Simulation summary

At the EAM (force field) level, TiW2 (space group Cmmm) ((001) plane strained biaxially by -1.5%) shows a volume of 16 Å³/atom. According to PBE+D3(BJ), Sn5ZnO6 (space group Pmm2) (+2% uniaxial strain along [010]) has a volume of 17 Å³/atom. At the vdW-DF2 level, RuNb3O8 (space group R-3) shows a volume of 11 Å³/atom. At the PBEsol level, ordered Ga0.5Al0.5Sb0.25As0.75 (space group Amm2) (uniaxial strain ∥ [010]: +0.75%) shows a volume of 24 Å³/atom. At the GFN1-xTB (tight binding) level, In2GaP3 (space group P3m1) ((0001) plane strained biaxially by +2%) shows a volume of 26 Å³/atom. According to SevenNet-l3i5 (machine-learned potential), GaSbTe3 (space group Immm) has a volume of 30 Å³/atom. According to PBE+U, CoV2P4O14 (space group P-1) has a volume of 12 Å³/atom. According to PBEsol, α-Si3N4 (space group P31c) (-0.5% biaxial strain in the (10-10) plane) has a volume of 10 Å³/atom. In experiments on unstrained Si3N4 (P31c), the volume is 10.49 Å³/atom (diffraction). At the AM05 level, ordered Ge0.125Si0.875 (space group Pmm2) shows a volume of 20 Å³/atom. According to r2SCAN, WPbO4 (space group Pnna) has a volume of 14 Å³/atom. In experiments on WPbO4 (I41/a), the volume is 14.81 Å³/atom (290 K, diffraction). According to PET-OMat-S (machine-learned potential), ordered Ga0.5Al0.5As (space group P3m1) (at 0.5 gigapascals) has a volume of 23 Å³/atom. At the PBEsol level, MgCd2Mn3Te6 (space group P4/mmm) (at 3 gigapascals) shows a volume of 24 Å³/atom.